With GFN1-xTB (tight binding), we obtain for ordered Ge0.75Sn0.25 in P-3m1, trigonal (-1.6% biaxial strain in the (0001) plane) an atomic volume of 25.8 Å3/atom.
Calculations on the barium lead titanium oxide BaPbTi2O6 in P4/mmm, tetragonal with DFT (PBE) yield an atomic volume of 12.8 Å3/atom.
With MACE-MPA-0 (machine-learned potential), we obtain for cubic SrZrO3 (at 5 GPa, started as Pmmm) an atomic volume of 14.3 Å3/atom. In the lab, SrZrO3 (Pnma) at ambient pressure shows a volume of 13.79 Å³/atom (diffraction).
With vdW-DF-cx, we obtain for ZnSiPAs in R3m, rhombohedral an atomic volume of 20.8 Å3/atom.